formula & symmetry & functional & result & observed \\
\hline
trigonal selenium & - & PET-MAD-S 1.6 (machine-learned potential) & elastic constant C44 7.30 GPa; Poisson's ratio (Hill average) 0.250; longitudinal speed of sound in a polycrystal 1.823 km/s; transverse speed of sound in a polycrystal 1.052 km/s; elastic Debye temperature 110.5 K & C44 14.8 GPa (trigonal, single crystal, 298 K), Poisson's ratio 0.27 (from measured elastic constants, ultrasonic), longitudinal speed of sound 3.35 km/s (293 K), Debye temperature 152.5 K (compiled low-temperature limit); Se (amorphous): transverse speed of sound 0.96 km/s (290 K) \\
FeLiCs$_{2}$F$_{6}$ & P-3m1, No. 164 & SevenNet-0 (machine-learned potential) & elastic constant C44 2.41 GPa & - \\
ZnCa$_{2}$O$_{2}$Cl$_{2}$ & I4/mmm, No. 139 & SevenNet-0 (machine-learned potential) & elastic constant C44 24.96 GPa; Poisson's ratio (Hill average) 0.284; longitudinal speed of sound in a polycrystal 5.468 km/s; transverse speed of sound in a polycrystal 3.005 km/s; elastic Debye temperature 389.4 K & - \\
t-zirconium oxide & - & r²SCAN & elastic constant C44 27.55 GPa; Poisson's ratio (Hill average) 0.332 & Poisson's ratio 0.31 (tetragonal, TZP ceramic) \\
InCdHg$_{4}$Sr$_{2}$ & R-3m, No. 166 & PET-MAD-S 1.6 (machine-learned potential) & elastic constant C44 7.56 GPa & - \\
Ga$_{3}$PAs$_{2}$ & I-4m2, No. 119 & PET-OMAD-S (machine-learned potential) & elastic constant C44 50.11 GPa; Poisson's ratio (Hill average) 0.263; Vickers hardness (empirical estimate) 5.807 GPa; longitudinal speed of sound in a polycrystal 4.917 km/s; transverse speed of sound in a polycrystal 2.787 km/s; elastic Debye temperature 330.3 K & - \\
BAlN$_{2}$ & P-4m2, No. 115 & PET-MAD-S 1.6 (machine-learned potential) & elastic constant C44 218.9 GPa; Poisson's ratio (Hill average) 0.214; Vickers hardness (empirical estimate) 28.74 GPa; longitudinal speed of sound in a polycrystal 12.41 km/s; transverse speed of sound in a polycrystal 7.483 km/s; elastic Debye temperature 1230 K & - \\
AgScF4 & R-3m & SevenNet-0 (machine-learned potential) & elastic constant C44 11.54 GPa; Poisson's ratio (Hill average) 0.416; longitudinal speed of sound in a polycrystal 4.432 km/s; transverse speed of sound in a polycrystal 1.677 km/s; elastic Debye temperature 236.8 K & - \\